When CsLaCd₂Te₂S₂ (No. 166) is calculated with G0W0 from r2SCAN (with r2SCAN's spin-orbit coupling added), the minimum vertical band gap from one-shot GW with spin-orbit coupling is 2.58 eV and the calculated Eg,dir − Eg (G0W0+SOC) is 0.00 eV.
When CaTh3P3 (Pm-3m) is calculated with r²SCAN, the ρ is 7.17 g/cc, the energy above the convex hull of competing phases is 236 meV per atom, the cohesion energy is 5.55 eV atom⁻¹ and the N(EF) is 0.58 per eV per atom.
When LiAgSe (No. 129) is calculated with r2SCAN with spin-orbit coupling, the signed inversion gap at the r2SCAN level (positive if normal, negative if inverted) is 1.03 eV.
When CaAl₄ON₄ (No. 160) (temperature: 300) is calculated with Boltzmann equation in PET-MAD, on a structure that the potential relaxed and DFT didn't, the mean lattice thermal conductivity κL at room temperature (BTE, machine learning potential) is 58.82 W/mK, the largest principal value of the lattice thermal conductivity tensor at room temperature (machine learning interatomic potential, phonon BTE) is 73.38 W/mK, the lattice contribution to the thermal conductivity at room temperature, minimized over direction (Boltzmann equation, ML interatomic potential) is 29.71 W/mK, the highest-to-lowest directional ratio of lattice thermal conductivity κl at room temperature obtained by solving the BTE with a machine learning potential (MLP) is 2.47, the isotopically pure mean κL at room temperature (MLIP, BTE) is 59.53 W/mK and the average phonon broadening relative to mode frequency at room temperature from the BTE with a machine-learning force field is 0.40 %.
We ran DFT-LDA on ordered Hg₀.₅Cd₀.₅I₂ (No. 82) and found that its modulus of rigidity is 7 GPa and its Young's modulus of elasticity is 18 GPa.
In experiments on Co0.25Ni0.75 (alloy, Fm-3m), the saturation moment per atom is 0.89 μB. When CoNi₃ (No. 194) is calculated with OFR2, the net magnetic moment μ is 0.95 μB per atom.
Experiment gives LiBeSb (P63mc) a volume of 16.78 Å³/atom (diffraction). When LiBeSb (No. 186) is calculated with r2SCAN+rVV10, the volume is 16.8 Å³ per atom.
We ran r2SCAN+rVV10, at 300 K with vibrations on Rb2Ba2Mg7Ga4F24 (P-3m1) and found that its vibrationally corrected r²SCAN volume at room temperature is 14.39 Å³ per atom.
We ran HSE06+D3 on MgAs₂Cl₂ (No. 166) and found that its calculated smallest direct gap is 2.76 eV, its ρ is 3.55 g/cc and its energy above the convex hull of competing phases is 46 meV per atom.
When LiZr2Ir2CuSn2 (R3m) is calculated with r2SCAN+rVV10, the compression modulus is 165 GPa.
When ZnGa2GeN4 (Pmn21) is calculated with DD-r2SCANH with spin-orbit coupling, the DD-r²SCANH direct–fundamental gap difference Eg,dir − Eg is 0.00 eV.
When Ta8WOsSb2 (Pmm2) is calculated with r2SCAN, intrinsic part, bands filled at 300 K, the SHC for spin along the spin-current direction (r2SCAN) is 116 ħ/e S/cm and the spin-Hall conductivity (SHC) at the r²SCAN level is -1288 ħ/e S/cm.
We ran GGA-PBEsol on Ba₅Pd₄S (No. 131) and found that its modulus of rigidity is 17 GPa and its Young's modulus of elasticity is 45 GPa.
When Zn2Mn2GeO8 (C2/m) is calculated with HSE, the calculated smallest direct gap is 2.83 eV.
We ran r²SCAN on RhB (rhodium monoboride) (No. 187) and found that its ρ is 9.10 g/cc, its energy above the convex hull of competing phases is 153 meV per atom, its cohesion energy is 6.10 eV atom⁻¹ and its N(EF) is 0.35 per eV per atom.
We ran HSE on Ca₂AgO₃ (No. 2) and found that its calculated smallest direct gap is 1.91 eV, its calculated energy gap including spin-orbit interaction is 1.83 eV, its ρ is 4.73 g/cc and its energy above the convex hull of competing phases is 46 meV per atom.